DFT results

Formula	Symmetry	Case	Functional	Result	observed
Mo4S3Se2Te3	Cm, no. 8	-	PBE+D3(BJ)	unit cell dimension a 26.51 Å; b lattice parameter 3.308 Å; unit cell dimension c 5.679 Å; calculated density 6.886 g/cc; mean NN distance 2.497 Å; interaxial angle β in the conventional cell 98.78 deg	-
Cs2ZrF6	P-3m1, no. 164	-	DFT (LDA)	unit cell dimension a 6.187 Å; unit cell dimension c 4.767 Å; calculated density 4.949 g/cc; mean NN distance 2.204 Å; smallest interatomic separation 1.988 Å	a = 6.41, c = 5.01 Å (K2GeF6 type)
YSe	Immm, no. 71	-	DFT-PBEsol	unit cell dimension a 4.012 Å; b lattice parameter 4.038 Å; unit cell dimension c 5.690 Å; calculated density 6.049 g/cc; mean NN distance 2.845 Å; average distance between Y and its 6 nearest neighbours 2.846 Å	-
BaSrAl7Ge	P4mm, no. 99	-	DFT-PBE	unit cell dimension a 4.570 Å; unit cell dimension c 11.00 Å	-
Si2CGe	P-4m2, no. 115	aluminum atom occupying a silicon lattice site (next to 4 C), 6.25% Al	DFT-r2SCAN	unit cell dimension a 3.471 Å; unit cell dimension c 10.04 Å; mean dopant-site bond length (CN = 4) 2.088 Å; change in average atomic volume 0.319 %	-
B2 CoFe	Pm-3m	Sn substituting for Fe, 1 in 16	DFT-PBEsol	unit cell dimension a 2.818 Å; mean dopant-site bond length (CN = 8) 2.528 Å; change in average atomic volume 2.103 %	-
Na2CrO4	Cmcm	-	DFT-PBEsol	unit cell dimension a 5.855 Å; b lattice parameter 9.217 Å; unit cell dimension c 7.105 Å; calculated density 2.806 g/cc; mean NN distance 1.840 Å; average distance between Cr and its 4 nearest neighbours 1.647 Å	a = 5.862, b = 9.251, c = 7.145 Å (diffraction, on the paper's own axes), density 2.723 g/cm³ (orthorhombic, 298 K)
Mg3Cu2As2Te	P4/mmm	Br substituting for Te, 1 in 4	DFT-PBEsol	unit cell dimension a 3.984 Å; unit cell dimension c 9.327 Å; mean dopant-site bond length (CN = 6) 2.817 Å; change in average atomic volume -1.031 %	-
GaAlPAs	Pmm2, no. 25	-	DFT-r2SCAN	unit cell dimension a 3.939 Å; b lattice parameter 3.939 Å; unit cell dimension c 16.67 Å	-
NbZrTiN3	Fmm2, no. 42	-	DFT-PBEsol	unit cell dimension a 4.403 Å; b lattice parameter 4.395 Å; unit cell dimension c 13.17 Å; calculated density 7.142 g/cc; mean NN distance 2.131 Å; average distance between Nb and its 6 nearest neighbours 2.205 Å	-
ordered Cd0.25Zn0.75O	Amm2, no. 38	-	DFT-PBEsol	unit cell dimension a 3.305 Å; b lattice parameter 7.863 Å; unit cell dimension c 8.285 Å; calculated density 5.747 g/cc; mean NN distance 1.983 Å; average distance between Zn and its 4 nearest neighbours 1.989 Å	-
ordered Ta0.25Nb0.75N	Pmm2, no. 25	-	DFT-r2SCAN	unit cell dimension a 2.949 Å; b lattice parameter 5.758 Å; unit cell dimension c 5.108 Å; calculated density 9.874 g/cc; mean NN distance 2.221 Å; average distance between N and its 6 nearest neighbours 2.230 Å	-
Hf5NbC6	C2/m, no. 12	-	DFT-PBE	unit cell dimension a 5.652 Å; b lattice parameter 9.793 Å; unit cell dimension c 5.654 Å; calculated density 11.90 g/cc; mean NN distance 2.291 Å; interaxial angle β in the conventional cell 109.5 deg	-
SnSiGe2	R3m	-	DFT-PBEsol	unit cell dimension a 4.121 Å; unit cell dimension c 20.27 Å; calculated density 4.882 g/cc; mean NN distance 2.464 Å; shortest distance between non-H atoms 2.396 Å	-
β-Al2TiO5	Cmcm	-	DFT-r2SCAN	unit cell dimension a 3.592 Å; b lattice parameter 9.347 Å; unit cell dimension c 9.670 Å; calculated density 3.720 g/cc; mean NN distance 1.849 Å; average distance between Ti and its 6 nearest neighbours 1.973 Å	a = 3.593, b = 9.431, c = 9.637 Å (orthorhombic pseudobrookite type, powder, 300 K, Cmcm setting, time-of-flight neutron diffraction, on the paper's own axes), density 3.73 g/cm³ (tielite (pseudobrookite type))
ordered Ga0.5Al0.5	R-3m, no. 166	-	DFT-PBEsol	unit cell dimension a 2.861 Å; unit cell dimension c 14.37 Å	-
fcc Ir	Fm-3m, no. 225	-	DFT-r2SCAN	unit cell dimension a 3.853 Å	a = 3.831 Å (fcc, 293 K)
Nb2CN	R-3m, no. 166	-	DFT-PBEsol	unit cell dimension a 3.126 Å; unit cell dimension c 15.35 Å	-
Ta3VO10	Pm, no. 6	fluorine atom occupying an oxygen lattice site (site 1 of 10), 10% F	DFT-PBEsol	unit cell dimension a 3.808 Å; b lattice parameter 3.910 Å; unit cell dimension c 12.79 Å; mean dopant-site bond length (CN = 2) 1.988 Å; change in average atomic volume 2.091 %	-
YSc2InN4	I-4m2, no. 119	silicon atom occupying a nitrogen lattice site (next to 2 In, 3 Sc and 1 Y), 1 in 16	DFT-PBE	unit cell dimension a 4.681 Å; unit cell dimension c 9.901 Å; mean dopant-site bond length (CN = 6) 2.598 Å; change in average atomic volume 6.121 %	-
ordered Ga0.75Al0.25N	Cm, no. 8	-	DFT-PBE	unit cell dimension a 11.77 Å; b lattice parameter 3.196 Å; unit cell dimension c 5.533 Å; calculated density 5.280 g/cc; mean NN distance 1.937 Å; interaxial angle β in the conventional cell 118.0 deg	-
TiFe	-	(110) film, about 12 Å thick	DFT-PBEsol	unit cell dimension a 2.912 Å; b lattice parameter 4.119 Å; mean NN distance 2.470 Å; out-of-plane distance between the outermost atoms 10.37 Å	-
Cd5HgS6	P3m1, no. 156	-	DFT-PBEsol	unit cell dimension a 4.130 Å; unit cell dimension c 20.16 Å	-
HfSiSe	P4/nmm, no. 129	-	DFT-PBEsol	unit cell dimension a 3.548 Å; unit cell dimension c 8.436 Å; calculated density 8.929 g/cc; mean NN distance 2.650 Å; average distance between Hf and its 9 nearest neighbours 2.787 Å	a = 3.63, c = 8.32 Å (tetragonal), density 8.65 g/cm³ (tetragonal, X-ray density)